Simulation summary

| formula | space group | system | theory | remark | result | experimental value |
|---|---|---|---|---|---|---|
| Pb3HfTi2O9 | P-3m1 | -1% biaxial strain in the (10-10) plane | PBE | - | cell parameter along the c axis 6.998 Å; volumetric mass density 8.802 g/cc; mean distance to the closest neighbouring atom 2.105 Å; d_min(Hf–first shell) 2.076 Å; distance from Hf to its farthest first-shell neighbor 2.084 Å; out-of-plane strain ε⊥ for the (10-10) orientation 0.608 % | - |
| hexagonal SrAu5 | P6/mmm | uniaxial strain ∥ [0001]: +1.5% | PBE | without LO-TO splitting | highest-frequency Γ mode without LO–TO splitting 169 cm⁻¹ | - |
| VW2 | Fmmm | -0.8% biaxial strain in the (001) plane | r²SCAN | - | DOS within ~0.2 eV of EF 0.534 states/eV per atom; average vF 6.404 10⁵ m/s | - |
| thortveitite (scandium disilicate) | - | - | PBEsol | doubtful: the differences between the cells may be largely numerical noise or rounding | effective mass of electrons 1.97 m₀ | - |
| K2BiSbO6 | R3 | -3% biaxial strain in the (10-10) plane | PBE | - | strain energy Es 10.29 meV per atom; ⟨σ∥⟩ (tension positive) -3.130 GPa | - |
| TiNbRu2 | Fm-3m | - | PBE | - | volumetric mass density 9.311 g/cc; mean distance to the closest neighbouring atom 2.708 Å; lattice parameter along the a axis 6.254 Å; Nb-site bond length averaged over the 8 nearest neighbours 2.708 Å | - |
| VO2(B) | C2/m | - | PBE | - | d_min(O–first shell) 1.693 Å; distance from O to its farthest first-shell neighbor 2.108 Å | - |
| trigonal SnSbBr | P3m1 | - | r²SCAN+rVV10 | - | volumetric mass density 5.503 g/cc; mean distance to the closest neighbouring atom 2.940 Å; lattice parameter along the a axis 4.288 Å; cell parameter along the c axis 6.070 Å; Sb-site bond length averaged over the 3 nearest neighbours 2.814 Å | - |
| cubic BAs | F-43m | - | PW91 | - | computed band-gap energy 1.23 eV | band gap = 1.82 eV (cubic (zinc blende), single crystal, 300 K, UV-visible absorption) |
| hexagonal Sc2Ta2Al3 | P6/mmm | - | PBE | - | DOS within ~0.2 eV of EF 0.576 states/eV per atom | - |
| orthorhombic ordered Sc0.5Al0.5N | Pna2_1 | (100) plane strained biaxially by -1.5% | SevenNet-0 (machine-learned potential) | doubtful: it relaxed to a cell whose proportions differ from the given one's by over 8% | strain energy Es 3.716 meV per atom; ⟨σ∥⟩ (tension positive) -3.192 GPa | - |
| HfMoSe4 | P4/mmm | - | PBE | - | computed band-gap energy 0.00 eV | - |
| cubic Pt3Au | Pm-3m | - | LDA | - | lowest ω_opt(Γ) (< 0 if imaginary) 118.7 cm⁻¹ | - |
| monoclinic ordered Zr0.5Hf0.5O2 | P2_1/c | uniaxial strain ∥ [001]: -0.75% | PBEsol | - | strain energy Es 0.416 meV per atom; stress along the uniaxial loading direction (positive for tension) -1.247 GPa | - |
| monoclinic ordered Ge0.4Si0.6 | C2/m | - | r²SCAN | doubtful | effective mass of electrons 0.26 m₀ | - |
| rhombohedral KBiO2 | R-3m | - | PBEsol | - | effective mass of electrons 0.34 m₀ | - |
| alpha-zinc orthovanadate | - | (100)-plane biaxial strain: +2.4%, cell clamped out of plane | r²SCAN | - | computed smallest direct gap 3.135 eV | unstrained Zn3V2O8 (Cmce): band gap = 2.96 eV (powder, UV-vis absorption edge with integrating sphere) |
| hexagonal nickel selenide | P6_3/mmc | - | PBE+rVV10L | - | computed band-gap energy 0.00 eV | - |
| monoclinic ordered GeS0.25Se0.25Te0.5 | Pm | - | LDA | doubtful: it includes the strain energy of another functional's geometry | formation energy per atom -0.08 eV atom⁻¹ | - |
| LuScAl2O6 | I-42m | - | SevenNet-l3i5+D3(BJ) (machine-learned potential) | - | lowest ω_opt(Γ) (< 0 if imaginary) -252.9 cm⁻¹ | - |
| cubic CsRbTiCl6 | F-43m | - | PBE | without LO-TO splitting | highest-frequency Γ mode without LO–TO splitting 313 cm⁻¹ | - |
| orthorhombic Fe5Co3PtNi | Amm2 | (001) plane strained biaxially by -1% | PBEsol | - | lattice parameter along the a axis 3.516 Å; b-axis length 3.588 Å; cell parameter along the c axis 17.86 Å; volumetric mass density 10.46 g/cc; mean distance to the closest neighbouring atom 2.468 Å; d_min(Fe–first shell) 2.446 Å | - |
| NbGe2 | Fddd | - | r²SCAN | doubtful: it includes the strain energy of another functional's geometry | formation energy per atom -0.29 eV atom⁻¹ | NbGe2 (hexagonal, P6222): formation enthalpy = -87.1 kJ/mol (298 K, derived from disproportionation temperature and thermodynamic data) |
| cubic Pd2AuLi | Fm-3m | - | PET-MAD-S 1.6 (machine-learned potential) | - | formation energy per atom -0.30 eV atom⁻¹ | - |